How well do first-principles methods describe BaCdPF (P4/nmm)?

### Lattice constant a
| source | value | notes |
|---|---|---|
| DFT-LDA | 4.253 Å | calculated |
| r2SCAN meta-GGA | 4.347 Å | calculated |
| DFT (PBEsol) | 4.298 Å | calculated |
| measured | 4.33 Å | powder |

### Lattice constant c
| source | value | notes |
|---|---|---|
| DFT-LDA | 9.213 Å | calculated |
| DFT (PBEsol) | 9.402 Å | calculated |
| r2SCAN meta-GGA | 9.527 Å | calculated |
| measured | 9.493 Å | powder |